With sX-LDA, we obtain for 1T-hafnium diselenide a computed widest band gap in the vicinity of the Fermi level of 0.766 eV and a computed highest occupied to lowest unoccupied eigenvalue gap of 0.766 eV. Experiment gives it a band gap of 1.13 eV (CdI2 type, indirect, optical absorption).
Calculations on Sr substituting for Ca in CaFeCoC2 (space group I-4m2) (1 in 5) with HSE06 hybrid DFT yield a substitution energy of 0.27 eV.
With r2SCAN+D3(BJ)-ATM+SOC, we obtain for Nb(Sc) (site 1 of 2) in SnInSc4C2 (space group P-6m2) (1/16 substitution) a substitution energy of 0.28 eV.
With MS0, we obtain for Na(Zr) (site 1 of 3) in Sn2Zr3HfN2 (space group P3m1) (1/12 substitution) an electronic DOS in a window of about ±0.4 eV centered on the Fermi energy of 0.427 states/eV per atom.
With HSE06 hybrid DFT, we obtain for Ag(Au) in Sn2AuLi2 (space group Fddd) (1/6 substitution) a substitution energy of 0.69 eV.
With optB86b-vdW, we obtain for CaBaSb(001) (space group P4/nmm) (17.6 Å thick film) (remark: doubtful: it includes the strain energy of another functional's geometry) a specific surface energy of 0.39 J/m2.
With PET-MAD-S 1.6 (machine-learned potential), we obtain for Vac(Zn) (q = 0) in GaZnTi2 (space group P4/mmm) (32-atom supercell, elemental reference states) a defect formation energy of 2.00 eV.
With r2SCAN+SOC, we obtain for Vac(N) (q = 0) (next to 3 Hf, 1 Sc and 2 Zr) in ZrHf2ScN4 (space group P2/m) (32 atoms per supercell) an electronic DOS in a window of about ±0.4 eV centered on the Fermi energy of 0.273 states/eV per atom.
With DFT-LDA, we obtain for Rh3Ca2P (space group R-3m) an electronic DOS in a window of about ±0.4 eV centered on the Fermi energy of 0.521 states/eV per atom.
Calculations on Vac(O) (q = 0) in Sn2Sr6O (space group P2_1/c) (36-atom supercell, elemental reference states) with TM (remark: doubtful: it includes the strain energy of another functional's geometry) yield a defect formation energy of 6.16 eV.
With r2SCAN meta-GGA, we obtain for PdFe3Mn2 (space group C2/m) a net magnetization of 2.48 μB per atom.
Calculations on hafnia (HfO2) (space group C2/m) with r2SCAN meta-GGA yield a volume per atom of 14.3 Å^3/atom. When HfO2 (P21/c) is measured, the volume is 11.53 Å³/atom (diffraction).
Calculations on WTi4Ge3(101) (space group I4/mcm) (9.0 Å thick film) with optB88-vdW yield an electronic DOS in a window of about ±0.2 eV centered on the Fermi energy of 0.992 states/eV per atom.
With r2SCAN meta-GGA, we obtain for InAuMgCa(010) (space group Cmc2_1) (10.4 Å thick film) a work function Φ of 2.80 eV.
With r2SCAN meta-GGA, we obtain for CdBe2Se3 (space group Cc) a volume per atom of 20.5 Å^3/atom.
With r2SCAN meta-GGA, we obtain for a neutral O vacancy (site 3 of 3) in Ba2LaNbO6 (space group P21/c) (40-atom cell, from the pure elements) a defect formation energy of 6.70 eV.
With DFT (PBEsol), we obtain for NiMoTi2(110) (space group P4/mmm) (4.4 Å thick film) a computed band gap E_g of 0.00 eV.
Calculations on TeAsI (space group P21/m) with HSE06+D3(BJ) yield a computed widest band gap in the vicinity of the Fermi level of 1.314 eV and a computed highest occupied to lowest unoccupied eigenvalue gap of 1.314 eV.
Calculations on RuY2Ca(110) (space group P4/mmm) (9.6 Å thick film) with r2SCAN+rVV10 yield a specific surface energy of 1.10 J/m2.
With PBEsol+DMFT, we obtain for the (110) surface of MnRhCoGa (space group F-43m) (6.2 Å film) a maximum long-time d-shell magnetic moment in the paramagnetic phase of 3.834 μ_B and a highest instantaneous on-site magnetic moment of the d electrons of 3.945 μ_B.
With DFT (PBEsol), we obtain for Al2Ir3Mn (space group P-3m1) an aggregate shear-wave velocity V_S of 2.910 km/s and a Debye temperature from elastic constants of 407.1 K.
With r2SCAN+D3(BJ), we obtain for Al2In3Sb5(100) (space group I-4m2) (9.0 Å thick film) an electron affinity χ of 3.88 eV.
Calculations on Vac(Rh) (q = 0) (10-fold site) in Sn2Rh2Cu (space group Pmma) (30 atoms per supercell) with HISS yield an electronic DOS in a window of about ±0.4 eV centered on the Fermi energy of 0.339 states/eV per atom.
Calculations on YLa3Si4 (space group Amm2) with HISS+SOC yield a volume per atom of 24.7 Å^3/atom.